{"formula": "Pt2CoFe", "sg": "No. 65", "xc": "EAM (force field)", "min. optical phonon freq. at Γ (imag. as negative) [cm-1]": 48.81}
{"formula": "SnHg3Ca2", "sg": "No. 166", "case": "on the lattice of Ca2Hg3Ge", "xc": "DFT-PBE", "average nearest-neighbor distance ⟨d_NN⟩ [Å]": 3.137, "avg. NN distance at the Sn site (6 neighbors) [Å]": 3.044}
{"formula": "ZnGeN2", "sg": "No. 33", "case": "on the lattice of ZnSiN2", "xc": "DFT-PBE", "average nearest-neighbor distance ⟨d_NN⟩ [Å]": 1.866, "avg. NN distance at the Ge site (4 neighbors) [Å]": 1.837}
{"formula": "Zn4CuMn3", "sg": "No. 229", "xc": "DFT-PBE", "net magnetization [Bohr magnetons per atom]": 0.00}
{"formula": "Li2S", "sg": "No. 136", "xc": "rev-vdW-DF2", "CBM effective mass [mₑ]": 0.48}
{"formula": "Zn2MgO3", "sg": "No. 8", "case": "+2% uniaxial strain along [010]", "xc": "DFT-PBE", "theoretical minimum direct energy gap [eV]": 1.382, "measured": "Zn2MgO3 (alloy, P63mc): band gap 3.99 eV (film, optical transmission)"}
{"formula": "AlTa", "sg": "No. 123", "case": "+2% uniaxial strain along [001]", "xc": "PET-OMat-S (machine-learned potential)", "remark": "without LO-TO splitting", "maximum zone-center phonon frequency (no LO-TO splitting) [cm-1]": 277}
{"formula": "TaVO4", "sg": "No. 115", "case": "on the lattice of ScTaO4", "xc": "DFT-PBE", "net magnetization [Bohr magnetons per atom]": 0.33}
{"formula": "SnO", "sg": "No. 31", "xc": "r²SCAN+rVV10", "min. optical phonon freq. at Γ (imag. as negative) [cm-1]": 103.2}
{"formula": "InI", "sg": "No. 63", "case": "-0.8% uniaxial strain along [010]", "xc": "DFT-PBEsol", "volume [Å³/atom]": 34.5, "measured": "unstrained InI (Cmcm): volume 37.20 Å³/atom (diffraction)"}
{"formula": "ordered Sc0.75In0.25N", "sg": "No. 12", "case": "+2.25% biaxial strain in the (001) plane", "xc": "DFT-PBE", "remark": "without LO-TO splitting", "maximum zone-center phonon frequency (no LO-TO splitting) [cm-1]": 580}
{"formula": "ordered Na0.5Li0.5BiO3", "sg": "No. 146", "case": "on the lattice of NaLiNb2O6", "xc": "DFT-PBEsol", "theoretical minimum direct energy gap [eV]": 1.118}